Simulation summary

r²SCAN+rVV10 predicts that PdTl₂Cl₆ (space group Fm3̄m) has a mass per unit volume of 5.35 g/cc, an energy relative to competing phases of -42 meV per atom and a cohesive energy of the solid of 2.87 eV per atom.
DFT (PBE) gives SnPtPrLi (space group F4̄3m) an atomic volume of 21 Å³ per atom.
r2SCAN meta-GGA predicts that AgF3 (space group P6122) has an atomic volume of 14 Å³ per atom.
r²SCAN+rVV10 gives K2PdBr5 (space group C2/m) a heat of formation of -1.2 eV per atom.
r2SCAN meta-GGA predicts that ScAu2 (space group I4/mmm) (no spin) has a shear modulus of 52 GPa and a tensile modulus of 137 GPa.
r²SCAN+U gives Mn₄NaO₈ (space group C2/m) (element: Na) an average Na binding energy of 3.33 eV per atom, an average voltage for complete sodium deintercalation of 3.33 V, a (V_filled − V_empty)/V_empty for Na insertion of 23.8 %, a ΔE vs. competing phases (all Na extracted) of 52 meV per atom and a V_avg for complete Na removal of 3.33 V.
HSE06 hybrid DFT gives Lu₂RbOF₅ (space group P3m1) a calculated direct band gap of 7.16 eV.
r2SCAN meta-GGA predicts that chromatite (CrCaO₄) has an atomic volume of 14 Å³ per atom. Experimentally, CrCaO4 (I41/amd) has a volume of 13.89 Å³/atom (diffraction).
r2SCAN meta-GGA predicts that Ba2FeWO6 (space group Fm-3m) has a highest magnetic moment on any atom of 3.64 μ_B, a saturation magnetization of 0.35 T, an absolute value of the spin polarization at EF of 100 % and a magnetic energy difference ΔE = E_other − EFM (lowest-energy other order) of 11 meV per magnetic atom. In experiments on Ba2FeWO6 (I4/m), the ordered moment is 3.49 μB (for Fe, 10 K, neutron powder diffraction).
HSE06 hybrid DFT predicts that AuGaI4 (space group I-4) has a calculated energy gap of 3.0 eV.
DFT (PBE) predicts that NiTi₂ (space group I4/mcm) has a net magnetization of 0.0 Bohr magnetons per atom.
r²SCAN+U+rVV10 gives O'3-NiNaO₂ (space group C2/m) a highest magnetic moment on any atom of 0.99 μ_B, a saturation magnetization of 0.00 T and a magnetic energy difference ΔE = E_other − EFM (lowest-energy other order) of -4 meV per magnetic atom. In experiments on it, the ordered moment is 1 μB (monoclinic Jahn-Teller distorted layered structure, powder, for Ni, neutron diffraction).
r2SCAN meta-GGA predicts that Mn₃Ge₂Sb (space group P6̄m2) has a net magnetization of 0.0 Bohr magnetons per atom.
r²SCAN+U gives CrNaCs₂Cl₆ (space group Fm3̄m) a mass per unit volume of 3.34 g/cc and an energy relative to competing phases of -12 meV per atom.
r2SCAN meta-GGA gives CsTaP₂O₈ (space group R3̄) a heat of formation of -2.7 eV per atom.
DFT (PBE) predicts that PtCo₇ (space group P6̄m2) has an atomic volume of 12 Å³ per atom.
r2SCAN meta-GGA predicts that FeMn₄Nb₂B₂ (space group Pmmn) has an atomic volume of 13 Å³ per atom.
the learned potential PET-OMATPES, at its own relaxed structure and not DFT's predicts that WV₂O₆ (space group Fdd2) has an equilibrium volume predicted by a machine-learned interatomic potential of 11.13 Å³ per atom, a ML-potential energy of formation for structures optimised with the same potential of -2.372 eV per atom and a ML-potential decomposition energy (negative if stable, all structures relaxed with the same potential) of 124 meV per atom. When WV2O6 (P42/mnm) is measured, the volume is 10.54 Å³/atom (diffraction).
r2SCAN meta-GGA gives tetragonal Cu₃YBa₂O₆ (space group P4/mmm) an O₂ release energy of 3.62 eV per molecule and a first-step weight loss due to O₂ release of 2.5 %.
r2SCAN meta-GGA predicts that UCoGa5 (space group P4/mmm) (no spin) has an atomic volume of 17 Å³ per atom. Experiment gives UCoGa5 (P4/mmm) a volume of 17.21 Å³/atom (diffraction).
r²SCAN+U gives MoAgRb₂F₆ (space group Fm3̄m) a mass per unit volume of 4.64 g/cc.
r2SCAN meta-GGA predicts that Re₆Sr₂S₁₁ (space group R3̄c) has an atomic volume of 20 Å³ per atom.
HSE06 hybrid DFT gives AgIO₃ (space group Pnma) a calculated energy gap of 3.5 eV. In experiments on AgIO3 (Pca21), the band gap is 3.4 eV (approximate value).
r2SCAN meta-GGA predicts that LuOCl (space group P4/nmm) has a calculated energy gap of 5.3 eV.